{"compound": "CdSr2O3", "space_group": "C2/c", "method": "DD-RSH-CAM+SOC", "calculated bandgap [eV]": 4.36}
{"compound": "Sr2GaTe4", "space_group": "P21/m", "method": "PET-OMAD-S (machine-learned potential)", "volume per atom [Å^3/atom]": 32.2}
{"compound": "V4C2AsSe", "space_group": "P-6m2, hexagonal", "method": "DFT-HSE06", "volume per atom [Å^3/atom]": 11.7}
{"compound": "silver nickelate", "space_group": "C2/c, monoclinic", "method": "DFT-r2SCAN", "a [Å]": 12.64, "b-axis lattice constant [Å]": 2.915, "cell parameter along the c axis [Å]": 5.227, "mass per unit volume [g/cm3]": 7.234, "average nearest-neighbor distance ⟨dNN⟩ [Å]": 1.937, "angle between the a and c axes of the conventional cell [degrees]": 108.7}
{"compound": "C7H8N4Te", "space_group": "P21, monoclinic", "method": "r²SCAN+D3(BJ)", "remark": "doubtful", "hole conductivity effective mass (directional harmonic mean) [m0]": 4.707}
{"compound": "orthorhombic barium disilicide", "system": "+1.2% biaxial strain in the (100) plane", "method": "r²SCANh", "calculated minimum direct energy gap [eV]": 1.532, "expt.": "BaSi2 (Pnma): smallest direct gap 1.39 eV (film, 500 nm, 295 K, direct absorption edge from photocurrent spectrum)"}
{"compound": "Zn2Cd5Se7", "space_group": "R3m, rhombohedral", "method": "DFT-r2SCAN", "enthalpy of formation [eV/atom]": -0.76}
{"compound": "CsCuIrCl6", "space_group": "P312", "method": "DFT (LDA)", "remark": "doubtful: it includes the strain energy of another functional's geometry", "enthalpy of formation [eV/atom]": -1.03}
{"compound": "C9Fe3O9Te2", "space_group": "P-1", "system": "at 1.5 GPa", "method": "B1WC", "calculated bandgap [eV]": 2.68}
{"compound": "MgIn2SiSn2", "space_group": "Ibam, orthorhombic", "method": "DFT-PBEsol", "volume per atom [Å^3/atom]": 24.6}
{"compound": "ScLuH2ClI3", "space_group": "P3m1, trigonal", "method": "MACE-MPA-0+D3(BJ) (machine-learned potential)", "volume per atom [Å^3/atom]": 22.2}
{"compound": "wurtzite gallium(III) phosphide", "space_group": "P63mc, hexagonal", "system": "at 4 GPa", "method": "DFT (LDA)", "remark": "doubtful", "average electron effective mass [m0]": 0.31, "expt.": "GaP (F-43m): electron mass 0.25 m_e (n-type, cyclotron mass, B along [100], pulsed-field cyclotron resonance)"}
{"compound": "selenium monosulfide", "space_group": "P1, triclinic", "system": "at 1.5 GPa", "method": "rev-vdW-DF2", "remark": "doubtful: it relaxed to a cell whose proportions differ from the given one's by over 8%", "volume per atom [Å^3/atom]": 22.5}
{"compound": "Zn4Ru2Sc3", "space_group": "C2/m, monoclinic", "method": "DFT-PBEsol", "minimum optical phonon frequency ω_min at the Γ point (imaginary modes negative) [cm^-1]": 73.51}
{"compound": "Sr3Fe3Si2NbO14", "space_group": "P321, trigonal", "system": "spins up-up-down", "method": "HSE06+BSE", "lowest direct exciton binding energy [eV]": 1.004, "index of refraction at 589 nm (excitons included)": 1.970}
{"compound": "CuFeSr2P2", "space_group": "P-6m2, hexagonal", "method": "DFT-HSE06", "remark": "not the ground state", "electronic density of states near the Fermi level (within about 0.2 eV) [states/eV per atom]": 0.279, "spin polarisation near the Fermi level [%]": -18.46, "largest single-site spin moment (m_max) [Bohr magnetons]": 3.129}
{"compound": "Ga2CoIr", "space_group": "P4/mmm, tetragonal", "method": "DFT-PBEsol", "volume per atom [Å^3/atom]": 12.6}
{"compound": "HgZnCuBS4", "space_group": "I-4, tetragonal", "method": "PBE0", "calculated minimum direct energy gap [eV]": 2.605}
{"compound": "Ba2GdSbO6", "space_group": "Fm-3m", "method": "DFT-r2SCAN", "calculated bandgap [eV]": 4.57, "expt.": "band gap 4.46 eV (UV-Vis reflectance)"}
{"compound": "NiCoIrV", "space_group": "Pmmm, orthorhombic", "method": "MACE-MPA-0 (machine-learned potential)", "remark": "without LO-TO splitting", "highest-frequency Γ mode without LO–TO splitting [cm^-1]": 251}
{"compound": "C6H11NSe5", "space_group": "P1", "system": "at 2 GPa", "method": "optB88-vdW", "calculated bandgap [eV]": 1.37}
{"compound": "CdPbTe2", "space_group": "R3m, rhombohedral", "method": "DFT-PBEsol", "enthalpy of formation [eV/atom]": -0.22}
{"compound": "Zn3BeTe3S", "space_group": "R3m, rhombohedral", "method": "DFT-PBEsol", "volume per atom [Å^3/atom]": 24.1}
{"compound": "Ru4Zr2NbGe2Si2", "space_group": "Immm, orthorhombic", "method": "BLYP", "remark": "doubtful: it includes the strain energy of another functional's geometry", "enthalpy of formation [eV/atom]": -0.45}
{"compound": "Pb2Cd2S2SeTe", "space_group": "Amm2, orthorhombic", "method": "DFT-HSE06", "calculated bandgap [eV]": 1.13}
{"compound": "ordered In0.625Ga0.375S", "space_group": "Pm, monoclinic", "method": "r²SCANh", "calculated bandgap [eV]": 1.93}
{"compound": "dinickel boride", "space_group": "I4/mcm, tetragonal", "method": "SCAN", "electronic density of states near the Fermi level (within about 0.2 eV) [states/eV per atom]": 0.573}
{"compound": "Cu7Al", "space_group": "Fm-3m", "method": "WC", "electronic density of states near the Fermi level (within about 0.2 eV) [states/eV per atom]": 0.254}
{"compound": "AlNi4Ca4", "space_group": "C2/m, monoclinic", "method": "HISS", "remark": "doubtful", "electronic density of states near the Fermi level (within about 0.2 eV) [states/eV per atom]": 0.356}
{"compound": "Ti3NiTe6", "space_group": "R-3", "method": "PET-OMat-S (machine-learned potential)", "remark": "without LO-TO splitting", "highest-frequency Γ mode without LO–TO splitting [cm^-1]": 246}
{"compound": "Cu3Ti2", "space_group": "Cmcm, orthorhombic", "method": "EAM (force field)", "remark": "doubtful: it relaxed to a cell whose proportions differ from the given one's by over 8%", "Hill shear modulus [GPa]": 29.98, "Young's modulus (Voigt–Reuss–Hill average) [GPa]": 82.62, "Poisson's ratio from the Hill-averaged bulk and shear moduli": 0.378, "polycrystalline longitudinal sound velocity [km s⁻¹]": 4.779, "polycrystalline transverse sound velocity [km s⁻¹]": 2.117, "Debye temperature from elastic constants [K]": 293.6}
{"compound": "Sc4Bi4Se8TeS3", "space_group": "Pm, monoclinic", "method": "PET-MAD-S 1.6+D3(BJ) (machine-learned potential)", "Hill shear modulus [GPa]": 20.27, "Young's modulus (Voigt–Reuss–Hill average) [GPa]": 51.07, "Poisson's ratio from the Hill-averaged bulk and shear moduli": 0.260}